DFT results

r²SCAN+rVV10 run on La2Fe2SiGe3 (Pm) finished: DOS within ~0.4 eV of EF = 0.525 states/eV per atom
r²SCAN+rVV10 run on GeSi3C3Sn (P3m1), -1% uniaxial strain along [0001] finished: DOS within ~0.4 eV of EF = 0.108 states/eV per atom
MS-PBEl run on AgCd2GaS4 (Pm, No. 6) finished: atomic volume = 24.3 Å3/atom [lab value: AgCd2GaS4 (Pmn21): volume = 23.30 Å³/atom (293 K, diffraction)]
r2SCAN meta-GGA run on Ni2Si2Zr (I4/mmm, No. 139), +2% biaxial strain in the (100) plane, other dimensions held finished: DOS within ~0.2 eV of EF = 0.577 states/eV per atom, E_strained − E_unstrained = 14.02 meV atom⁻¹, average in-plane stress (tensile positive) = 7.866 GPa